With GGA-PBEsol, we obtain for CdZnO2 (Pmc21) (Pm order with 67% unlike pairs) an atomic volume of 13.9 Å^3/atom. With PET-MAD-S 1.6 (machine-learned potential), we obtain for CNZr₂ (R3̄m, no. 166) an atomic volume of 12.6 Å^3/atom. With PET-OMat-S+D3(BJ) (machine-learned potential), we obtain for CaMg2AsBi (P3m1) an atomic volume of 25.8 Å^3/atom. Calculations on BFeNi (Ima2, no. 46) (+3.6% (001) biaxial strain) with PET-OMat-S (machine-learned potential) yield an atomic volume of 9.3 Å^3/atom. With PET-OMat-S (machine-learned potential), we obtain for OSm (P6₃/mmc, no. 194) (under an applied pressure of 12 GPa) an atomic volume of 16.6 Å^3/atom. In experiments on OSm (Fm-3m) at ambient pressure, the volume is 15.52 Å³/atom (diffraction). With PET-OMAD-S (machine-learned potential), we obtain for ordered CsCdCl₁.₅I₁.₅ (P4̄m2, no. 115) an atomic volume of 34.8 Å^3/atom. With GGA-PBEsol, we obtain for D022 Ni₃V (ε_[001] = +1%, uniaxial) an atomic volume of 10.8 Å^3/atom. As measured, unstrained Ni3V (I4/mmm) has a volume of 11.14 Å³/atom (diffraction). Calculations on Cs3As (Fm-3m) (at 2 GPa) with GGA-PBE yield an atomic volume of 39.6 Å^3/atom. Experiment gives Cs3As (P63cm) at ambient pressure a volume of 46.77 Å³/atom (293 K, diffraction).